Computed values

According to PBEsol, the (11-20) surface of La4InGa3 [R-3m] (8.0 Å film) (remark: doubtful: the cell's symmetry or starting geometry may have kept it from a lower structure) has a DOS within ~0.2 eV of E$_{F}$ of 1.174 states/eV per atom.

According to HSE06, tetragonal CrMo$_{4}$ [I4/m] has a theoretical bandgap energy of 0.00 eV.

At the M06-SX level, orthorhombic AgCNTe [Pnnm] shows a theoretical bandgap energy of 2.94 eV.

At the rVV10 level, a sheet of TlCrO2Cl2 [Pmm2] (2 layers) shows an energy of cleavage of 0.31 J/m².

At the PBEsol level, the Ga$_{Ni}$ defect in delta-Ni$_{2}$Al$_{3}$ (1 in every 12 substituted) shows a DOS within ~0.4 eV of E$_{F}$ of 0.244 states/eV per atom.

According to PBEsol+DMFT, B2 PdMn has a max. long-lived d moment (PM state) of 3.908 μB and a largest instantaneous d-shell moment m$_{inst}$ of 3.993 μB.

According to HSE06+D3(BJ), monoclinic BiSbS$_{3}$ [C2/m] (remark: doubtful: it includes the strain energy of another functional's geometry) has an E$_{f}$ of -0.36 eV per atom.

At the SCAN+rVV10 level, the (001) facet of orthorhombic Sn$_{2}$CuAu$_{2}$Ni [Immm] (12.7 Å thick film) shows a work function of 4.74 eV.

At the PET-OMat-S (machine-learned potential) level, the P$_{S}$ defect (5-fold site) in tetragonal Co$_{8}$RhS$_{8}$ [I4/mmm] (1 in every 16 substituted) shows an energy of substitution of -0.03 eV.

According to PET-OMat-S (machine-learned potential), orthorhombic InAl$_{2}$Cu$_{3}$Y$_{3}$ [Amm2] has an incompressibility of 78 GPa.

According to r2SCAN+SOC, the (100) facet of tetragonal Al$_{3}$Ru$_{4}$Mo [I4/mmm] (10.6 Å thick film) has a DOS within ~0.2 eV of E$_{F}$ of 0.606 states/eV per atom.

According to vdW-DF, the (11$\bar{2}$0) facet of trigonal Sn$_{6}$MgBa$_{2}$ [P$\bar{3}$m1] (13.9 Å thick film) has a DOS within ~0.2 eV of E$_{F}$ of 0.436 states/eV per atom.

At the r2SCAN level, the Ni$_{Hf}$ defect in monoclinic hafnium disilicide [C2/c] (1 in every 10 substituted) shows an energy of substitution of 2.60 eV.

At the PBEsol+DMFT level, the neutral V$_{O}$ defect (next to 1 Mo and 2 Nb) in tetragonal MoNbO$_{4}$ [I$\bar{4}$m2] (30-atom host supercell) shows a max. long-lived d moment (PM state) of 0.190 μB and a largest instantaneous d-shell moment m$_{inst}$ of 1.730 μB.

According to HSE12, the (110) facet of cubic MoW$_{2}$Nb [F$\bar{4}$3m] (4.5 Å thick film) has a work function of 4.43 eV.

According to HSE06, NaRhSe2 [R-3m] has a unit-cell parameter a of 3.757 Å, a unit cell dimension c of 19.93 Å, a density ρ of 5.802 g/cm3, an average distance from each atom to its closest neighbor of 2.628 Å and an average distance between Rh and its 6 nearest neighbours of 2.505 Å.

At the r2SCAN level, the neutral O$_{i}$ defect in rhombohedral In$_{2}$Ti$_{2}$N [R$\bar{3}$m] (35-atom host supercell) shows a maximum change in position of a host atom of 0.714 Å.

According to r2SCAN, the (110) facet of cubic GaInLa$_{2}$ [Fm$\bar{3}$m] (13.5 Å thick film) has a theoretical bandgap energy of 0.00 eV.

According to r2SCAN, triclinic MoV$_{2}$TaO$_{6}$ [P1] (remark: doubtful) has a unit-cell parameter a of 5.097 Å, a cell parameter along the b axis of 5.100 Å and a unit cell dimension c of 5.704 Å.

At the r2SCAN+SOC level, the (100) facet of orthorhombic AuSrP [Immm] (6.4 Å thick film) (remark: doubtful: it includes the strain energy of another functional's geometry) shows a specific surface energy of 0.97 J/m².

At the HSE06 level, Au substituting for Pd (site 2 of 2) in CaPd6In6 [Immm] (16.7% Au) shows a DOS within ~0.4 eV of E$_{F}$ of 0.404 states/eV per atom.

At the rVV10 level, ZnMoO4 [C2/c] shows a volume of 12.3 Å³/atom. As measured, ZnMoO4 (P-1) has a volume of 14.27 Å³/atom (diffraction).

According to LDA, the (10-11) surface of Sr4S3 [R-3m] (10.9 Å film) has a DOS within ~0.2 eV of E$_{F}$ of 0.378 states/eV per atom.

According to mBEEF, tetragonal BiIn$_{4}$Ag$_{15}$ [P4/mmm] (remark: doubtful) has a DOS within ~0.4 eV of E$_{F}$ of 0.305 states/eV per atom.

At the HSE06 level, the (11$\bar{2}$0) facet of hexagonal SrHOCl [P6$_{3}$mc] (10.3 Å thick film) shows a theoretical minimum direct band gap of 5.762 eV.

According to LDA, the Se$_{Sb}$ defect in monoclinic B$_{5}$As$_{3}$Sb$_{2}$ [C2] (1 in every 6 substituted) has a theoretical widest DOS gap near the Fermi level E$_{F}$ of 0.968 eV and a theoretical gap between the highest occupied and lowest unoccupied levels of 0.000 eV.

At the HSE06 level, the (100) surface of MoRh2 [Pnma] (7.1 Å film) shows a DOS within ~0.2 eV of E$_{F}$ of 0.721 states/eV per atom.

According to RPA@PBEsol, tetragonal FePd$_{2}$Ni [P4/mmm] (remark: doubtful: it includes the strain energy of another functional's geometry) has an enthalpy of mixing ΔH$_{mix}$ from the Pm$\bar{3}$m end members Ni$_{3}$Fe and Pd$_{3}$Fe of -5.727 meV/atom.

According to HSE06, the (10$\bar{1}$0) facet of trigonal PdCo$_{5}$ [P$\bar{3}$m1] (8.8 Å thick film) (remark: doubtful: the cells may be in different spin or electronic states, so their differences needn't come from the stated change) has a DOS within ~0.2 eV of E$_{F}$ of 0.227 states/eV per atom, an electron spin polarization in an energy window around E$_{F}$ of -9.01 % and a maximum site-projected spin moment of 2.363 μB.

According to PET-OMAD-S (machine-learned potential), the Ge$_{Ga}$ defect (site 1 of 3) in orthorhombic Ga$_{4}$Zn$_{3}$AuY$_{2}$ [C222] (1 in every 12 substituted) has an energy of substitution of 0.28 eV.

According to r2SCAN, triclinic W$_{2}$CaBa$_{3}$O$_{6}$F$_{8}$ [P1] has a theoretical bandgap energy of 4.23 eV.

At the SOGGA level, In substituting for Mo (site 1 of 2) in Mo2VSnS8 [P3m1] (1 in 6) (remark: doubtful) shows a total magnetic moment per cell of 2.208 μB.